* AgCuInGaSe4 (I-4): r2SCAN+rVV10 calculated VBM–CBM gap 0.32 eV
* NiAs-type MnSe (P63/mmc): HSE06 ΔHf -1.05 eV atom⁻¹ [expt.: MnSe (Fm-3m): formation enthalpy = -156 kJ/mol (give or take 0.054, at 298 K, by Knudsen effusion)]
* disodium dithionate (P321): r²SCAN ΔHf -1.72 eV atom⁻¹ [expt.: Na2S2O6 (phase not stated): formation enthalpy = -399.9 kcal/mol, or -1.734 eV/atom (298 K)]
* K₂WBr₆ (P2₁/c): r2SCAN+U cell volume per atom 32.9 Å3/atom
* Ni3SnP6 (C2/c), pH: 7: a Pourbaix diagram (r2SCAN, with tabulated energies of ions and oxides) Pourbaix decomposition energy at pH 7 and 1.23 V 6.21 eV atom⁻¹, proportion of atoms other than O and H forming aqueous or gaseous species at 1.23 V and pH 7 90 %, V(O-containing solid products)/V(parent) at pH 7, E = 1.23 V 0.2
* Mg4Ni2PtO8 (I4/mmm): r2SCAN+U cell volume per atom 10.1 Å3/atom
* VO (P3m1): r2SCAN+U+rVV10 maximum atomic magnetic moment μ_max 2.17 μ_B, saturation magnetic polarisation Js 0.00 T, E(lowest non-FM order) − E(FM) -310 meV per magnetic atom
* EuAu₅ (P6/mmm): r²SCAN ΔHf -0.47 eV atom⁻¹